Simulation summary

Q: What does DFT (PBE) give for TaTiRu₂ in P4/mmm, No. 123?
A: The formation energy is -0.5 eV per atom.

As measured, MoO3 (Pnma) has a formation enthalpy of -745.3 kJ/mol (298 K, Kubaschewski thermochemical tables).
Q: What does DFT-LDA give for MoO₃ in P4/nmm, No. 129?
A: The formation energy is -2.3 eV per atom.

Q: What does PET-OMat-S (machine-learned potential) give for Ti₂TaNbRu₈Al₄ in I4/mmm, No. 139?
A: The formation energy is -0.7 eV per atom.

Q: What does optB88-vdW give for SnMoS₄ in Cm, No. 8 (remark: doubtful: it includes the strain energy of another functional's geometry)?
A: The formation energy is -0.5 eV per atom.

Task: estimate the MACE-MPA-0 (machine-learned potential) result for Ga4CO4 in Cmc21.
Answer: formation energy -1.4 eV per atom

Q: What does SevenNet-0 (machine-learned potential) give for ZnGePAs in R3m, No. 160?
A: The formation energy is -0.1 eV per atom.

Task: estimate the revPBE+D3(BJ) result for CaCdS₂O₈ in Amm2, No. 38 (remark: doubtful: it includes the strain energy of another functional's geometry).
Answer: formation energy -1.8 eV per atom

Task: estimate the MACE-MPA-0 (machine-learned potential) result for Cu₂Ag₂SO in Cmm2, No. 35.
Answer: formation energy -0.2 eV per atom

When Na2MoO4 (Fd-3m) is measured, the formation enthalpy is -368 kcal/mol (298 K).
Task: estimate the WC result for cubic Na₂MoO₄.
Answer: formation energy -2.1 eV per atom

Q: What does MACE-MPA-0+D3(BJ) (machine-learned potential) give for BaCaZr₂O₆ in Fm3̄m, No. 225?
A: The formation energy is -3.4 eV per atom.

Task: estimate the DFT (PBE) result for SrAg₄Au in P6̄m2, No. 187.
Answer: formation energy -0.3 eV per atom

Q: What does rVV10 give for Co₃NiB₂ in Cmmm, No. 65 (remark: doubtful: it includes the strain energy of another functional's geometry)?
A: The formation energy is -0.2 eV per atom.

Task: estimate the DFT (PBE) result for CoNiGeSi in Pmm2, No. 25 (remark: doubtful: it includes the strain energy of another functional's geometry).
Answer: formation energy -0.3 eV per atom

Q: What does r2SCAN meta-GGA give for ScGe₂SbS₅ in P3m1, No. 156 (remark: doubtful: it includes the strain energy of another functional's geometry)?
A: The formation energy is -0.7 eV per atom.

Q: What does PET-MAD-S 1.6 (machine-learned potential) give for BiSbTe in P3m1, No. 156?
A: The formation energy is -0.1 eV per atom.

Task: estimate the MACE-MPA-0 (machine-learned potential) result for Li₃Cu₂Cl₅ in C2/m, No. 12.
Answer: formation energy -1.3 eV per atom

Q: What does r2SCAN meta-GGA give for Mo₄SSeTe₆ in Pm, No. 6 (remark: doubtful: it includes the strain energy of another functional's geometry)?
A: The formation energy is -0.4 eV per atom.

Q: What does AM05 give for MgCd₂HgSe₄ in Cm, No. 8?
A: The formation energy is -0.7 eV per atom.

Q: What does PET-OMAD-S (machine-learned potential) give for CaHgAs in P6̄2m, No. 189?
A: The formation energy is -0.7 eV per atom.

Task: estimate the MS2 result for OsRuAl4 in C2/m (remark: doubtful: it includes the strain energy of another functional's geometry).
Answer: formation energy -0.6 eV per atom

Q: What does DFT (PBEsol) give for InGaAlN3 in Cm (remark: doubtful: it includes the strain energy of another functional's geometry)?
A: The formation energy is -0.6 eV per atom.

Q: What does DFT-LDA give for In₂GaSb₃ in Imm2, No. 44 (remark: doubtful: it includes the strain energy of another functional's geometry)?
A: The formation energy is -0.1 eV per atom.

Q: What does DFT (PBE) give for HfTa₃Se₃O₅ in Pmm2, No. 25 (remark: doubtful: it includes the strain energy of another functional's geometry)?
A: The formation energy is -1.9 eV per atom.

Q: What does PET-OMat-S+D3(BJ) (machine-learned potential) give for SrAlInS₄ in Ama2, No. 40?
A: The formation energy is -1.4 eV per atom.